Calculated properties

P2 Rh2 Tm1 [I4/mmm] / r2SCAN meta-GGA (remark: 4f moments left out) / magnetic moment per atom: 0.0 μ_B/atom
Lu12Zr11PO41N [Cm], (30-1) surface / r2SCAN meta-GGA / E_surf: 1.2 J/m²
Ag7 Al8 I1 Ni1 Te15(1 0 0) surface [P1], NSP calculation / r2SCAN meta-GGA / E_surf: 0.3 J/m²
Al3 Hf2 Mo1 [P6₃/mmc] / r2SCAN, from the Fermi surface / average plasma frequency: 2.57 eV
TlY7N7 [P4/mmm] / r2SCAN meta-GGA / V/N: 16 Å^3/atom
GeS2 [P42/nmc] / r2SCAN+rVV10 / V/N: 23 Å^3/atom; vs experimental value: GeS2 (I-42d): volume 22.88 Å³/atom (diffraction)
Ru2 Ti1 V2(1 0 7) surface [I4/mmm] / r2SCAN meta-GGA / E_surf: 2.9 J/m²
BaCaH4 [P4/nmm] / r2SCAN meta-GGA / energy relative to the most stable decomposition products: 27 meV atom⁻¹